PBE+D3(BJ) predicts that ordered TlAl₀.₅Ga₀.₅S₀.₅Se₁.₅ (space group P3m1) (remark: doubtful: the gap is so narrow that the bands may be crossed or inverted) has a calculated smallest direct gap of 0.068 eV.

HSE03 gives ordered Mg₀.₅Zn₀.₅GeO₃ (space group R3) (same cell size and shape as MgZnSn₂O₆) a calculated smallest direct gap of 2.985 eV.

HSE06@PBE gives ordered Rb₀.₅K₀.₅AsF₆ (space group P-1) ((001) biaxial strain, ε = -1.6%) a calculated band gap of 7.8 eV.

DFT (r2SCAN) predicts that KAsF6 (space group R-3) has an average volume per atom of 14 Å3/atom. Experimentally, KAsF6 (R-3) has a volume of 14.17 Å³/atom (291 K, diffraction).

DFT-PBE gives Ta₂Nb (space group P-3m1) a density of states within about 0.2 eV of the Fermi energy of 1.321 states/eV per atom and a mean Fermi velocity ⟨v_F⟩ of 3.763 10⁵ m/s.

HSE03 predicts that wurtzite indium nitride (space group P6₃mc) has a calculated band gap of 0.5 eV. As measured, InN (P63mc) has a band gap of 0.7 eV (approximate).

DFT-PBEsol predicts that Al₂CuAg (space group P-6m2) ((10-10) biaxial strain, ε = +2%) has a calculated band gap of 0.0 eV.

Stillinger-Weber (force field) predicts that Cd2ZnTe3 (space group Cm) has a B_0 of 46 GPa.

HSE06@PBE gives Al₅InP₂As₄ (space group Pmm2) a calculated band gap of 1.9 eV.

DFT (r2SCAN) gives PbAu₂ (space group Fd-3m) (+1.6% biaxial (001) strain at constant perpendicular cell length) an avg. in-plane stress (+ = tension) of 3.036 GPa.

DFT-PBE gives GeBiSbTe₄ (space group P2) ((001) biaxial strain, ε = -1.2%) a longest Bi–X distance (X = first-shell neighbor) of 3.428 Å and an ε_⊥ (normal to the (001) plane) of 1.089 %.

rigid-ion Morse (force field) predicts that ilmenite magnesium metastannate (uniaxially strained by +1.5% along [0001]) has an average volume per atom of 12 Å3/atom.